Simulation summary

At the the study of adsorption in HSE06+D4 (starting from r²SCAN+rVV10's structures) level, the Ag₂MoO₄(001) surface (Fddd, no. 70) shows an energy of adsorption of CO from the D4-corrected HSE06 hybrid functional of -0.40 eV.

At the r²SCAN+rVV10 level, SrCa₂F₆ (P-6, no. 174) shows a density ρ of 4.10 g/cm^3, an energy relative to the most stable decomposition products of 33 meV/atom and a cohesive energy (E_coh) of 5.55 eV per atom.

According to DFT (r2SCAN), the AgTaO₃(30-1) surface (C2/c, no. 15) has a surface energy of 0.82 J/m^2.

At the DFT (r2SCAN) level, Mg₂₅Al₂O₂₈ (C2/m, no. 12) shows a bulk modulus B0 of 167 GPa.

According to DFT (r2SCAN), TiMnSb (Pnma, no. 62) has a density ρ of 6.78 g/cm^3, an energy relative to the most stable decomposition products of 17 meV/atom, a cohesive energy (E_coh) of 3.87 eV per atom and a density of states at the Fermi level of 0.29 per eV per atom.

At the r²SCANh level, Cu₂₃ZnAs₇PoS₃₂ (Cm, no. 8) shows a volume of 18.5 Å^3/atom.

According to DFT (PBEsol), Sr₄PtO₆ (R-3c, no. 167) has a volume of 14.5 Å^3/atom. When Sr4PtO6 (R-3c) is measured, the volume is 14.81 Å³/atom (diffraction).

At the DFT (r2SCAN) level, CaScGe (P4/nmm, no. 129) shows a density ρ of 3.51 g/cm^3, an energy relative to the most stable decomposition products of 38 meV/atom, a cohesive energy (E_coh) of 4.07 eV per atom and a density of states at the Fermi level of 0.14 per eV per atom.